Computed values

triclinic CuWO$_{4}$ (at 6 GPa) was studied in PET-OMat-S (machine-learned potential), where its atomic volume equals 11 A^3/atom. Experimentally, CuWO4 (P-1) at ambient pressure has a volume of 11.02 Å³/atom (diffraction).
Ca2Se3 (space group P-1) was studied in GGA-PBEsol, where its atomic volume equals 26 A^3/atom.
Within HSE06, CuCd$_{2}$ScTe$_{4}$ (space group Fmm2, #42) is found to have an atomic volume of 33 A^3/atom.
C$_{12}$H$_{12}$N$_{2}$Te$_{2}$ (space group P-1, #2) (+1.5% uniaxial strain along [001]) was studied in r2SCAN+rVV10, where its atomic volume equals 11 A^3/atom. Measurements on unstrained C12H12N2Te2 (P-1) find a volume of 11.63 Å³/atom (93 K, diffraction).
Ca$_{3}$Ga$_{3}$Si$_{2}$SbO$_{14}$ (space group P321, #150) was studied in HSE06, where its atomic volume equals 12 A^3/atom.
Within vdW-DF-cx, PdSBr (space group C2/m) (-1.5% biaxial strain in the (001) plane) is found to have an atomic volume of 21 A^3/atom.
Within rev-vdW-DF2, P$_{2}$OS$_{2}$ (space group C2/m, #12) is found to have an atomic volume of 17 A^3/atom.
Hf$_{2}$ZrTiN$_{4}$ (space group Pmmm, #47) was studied in GGA-PBEsol, where its atomic volume equals 11 A^3/atom.
ScAu$_{3}$O$_{6}$ (space group P-1, #2) was studied in SCAN+rVV10, where its atomic volume equals 13 A^3/atom.
Within EAM (force field), W$_{8}$Pt (space group I4/mmm, #139) is found to have an atomic volume of 16 A^3/atom.
WMo$_{2}$Ge$_{2}$Si$_{4}$ (space group C2/m, #12) was studied in GGA-PBEsol, where its atomic volume equals 14 A^3/atom.
MgCd$_{6}$S$_{7}$ (space group R3m, #160) (-0.75% biaxial strain in the (0001) plane) was studied in PET-OMat-S (machine-learned potential), where its atomic volume equals 26 A^3/atom.
Ta$_{3}$WTi$_{2}$C$_{6}$ (space group P-3m1, #164) was studied in GGA-PBEsol, where its atomic volume equals 10 A^3/atom.
Within GGA-PBEsol, Ti$_{2}$PdNi$_{3}$Al$_{2}$ (space group P3m1, #156) (-2% uniaxial strain along [1-100]) is found to have an atomic volume of 13 A^3/atom.
Be$_{2}$Si$_{2}$BiAs$_{3}$ (space group C2, #5) was studied in r²SCAN, where its atomic volume equals 21 A^3/atom.
Sc$_{3}$CuPd (space group P2/m, #10) was studied in GGA-PBEsol, where its atomic volume equals 20 A^3/atom.
Within GGA-PBEsol, Ba2CdF6 (space group I4/mmm) is found to have an atomic volume of 16 A^3/atom.
Within GFN1-xTB (tight binding), In3AlP3As (space group P3m1) (-2.25% biaxial strain in the (0001) plane) is found to have an atomic volume of 25 A^3/atom.
LuIrAl (space group P-62m, #189) (-3.6% biaxial strain in the (0001) plane) was studied in HSE06, where its atomic volume equals 18 A^3/atom.
In$_{2}$Al$_{6}$AsPSb$_{6}$ (space group Cm, #8) (-1.5% biaxial strain in the (001) plane) was studied in PET-OMat-S (machine-learned potential), where its atomic volume equals 29 A^3/atom.
Eu$_{2}$H$_{3}$Cl (space group P-3m1, #164) (+1.6% biaxial strain in the (0001) plane) was studied in HSE06, where its atomic volume equals 16 A^3/atom.
Cd2HfZrN4 (space group Cmmm) was studied in r²SCAN, where its atomic volume equals 12 A^3/atom.
RhPd$_{3}$ (space group Cmmm, #65) was studied in GGA-PBEsol, where its atomic volume equals 14 A^3/atom.
BaMg$_{2}$Si$_{2}$O$_{7}$ (space group C2/c, #15) was studied in rigid-ion Morse (force field), where its atomic volume equals 13 A^3/atom. When it is measured, the volume is 13.19 Å³/atom (diffraction).